DFT results

compound; symmetry; case; functional; remark; result; experiment
alpha-PbO2-type SnO2; -; under an applied pressure of 6 GPa; PW91; doubtful; hole effective mass (harmonic mean over directions) 2.157 m0; -
TiWTe8; P422; -; PET-OMat-S (machine-learned potential); -; formation energy from the elements -0.21 eV atom⁻¹; -
Bi1 Mn1 Sn1; Fmmm, orthorhombic; -; GGA-PBE; -; volume per atom 22.7 Å3/atom; -
Ga1 In1 N1 Sb1; R3m, rhombohedral; biaxial ε_∥ = +1%, (0001) plane; GGA-PBE; -; volume per atom 22.7 Å3/atom; -
beta′-AgZn; Pm-3m, cubic; -; GGA-PBE; -; volume per atom 16.1 Å3/atom; volume = 15.72 Å³/atom (diffraction)
Nb1 Se8 Ta1; P422, tetragonal; biaxial ε_∥ = +1.6%, (001) plane; GGA-PBEsol; -; "electronic density of states near the Fermi level (within about 0.2 eV) 0.262 states/eV per atom; strain energy per atom 4.580 meV atom⁻¹; mean in-plane stress σ_∥ (positive = tensile) 2.051 GPa"; -
Pb7SSe3Te3; Cm; -; PET-OMAD-S (machine-learned potential); without LO-TO splitting; highest Γ-point phonon frequency 161 cm⁻¹; -
8H-SiC; -; uniaxial [1-100] strain of +1%; GGA-PBEsol; -; calculated minimum direct band gap 2.720 eV; unstrained SiC (3C, F-43m): smallest direct gap = 5.8 eV (X5v-X1c critical point transition, assigned with band calculation, reflectivity)